First-principles data

CdCrTe2 (R3m) was studied in MACE-MPA-0 (machine-learned potential), where its average volume per atom equals 34 Å³/atom. Within PBEsol, monoclinic TiMoWNiGe₈ (No. 6) is found to have an average volume per atom of 16 Å³/atom. Within rev-vdW-DF2, tetragonal zirconium silicon telluride (ZrSiTe) (No. 129) is found to have an average volume per atom of 22 Å³/atom. Experimentally, ZrSiTe (P4/nmm) has a volume of 21.58 Å³/atom (diffraction). Within WC, monoclinic Sc₄Ga₃AlN₈ (No. 8) is found to have an average volume per atom of 10 Å³/atom. Within PET-OMat-S (machine-learned potential), NaLi2AgCl4 (R3m) is found to have an average volume per atom of 20 Å³/atom. Within MACE-MPA-0 (machine-learned potential), ZrTiSi4 (F222) is found to have an average volume per atom of 15 Å³/atom. tetragonal LaSi₂NbO₈ (No. 119) was studied in MACE-MPA-0 (machine-learned potential), where its average volume per atom equals 12 Å³/atom. Within PET-MAD-S 1.6 (machine-learned potential), HfGeSiN4 (P21/m) is found to have an average volume per atom of 13 Å³/atom. orthorhombic Ga₂AlAs₃ (No. 44) was studied in PBE, where its average volume per atom equals 24 Å³/atom. Within PET-OMat-S (machine-learned potential), epsilon-dititanium nitride is found to have an average volume per atom of 12 Å³/atom. Measurements on it find a volume of 12.37 Å³/atom (diffraction). trigonal Cd₆SeSTe₄ (No. 143) was studied in r²SCAN, where its average volume per atom equals 32 Å³/atom. monoclinic TiSnS₄ (No. 12) was studied in LDA, where its average volume per atom equals 20 Å³/atom.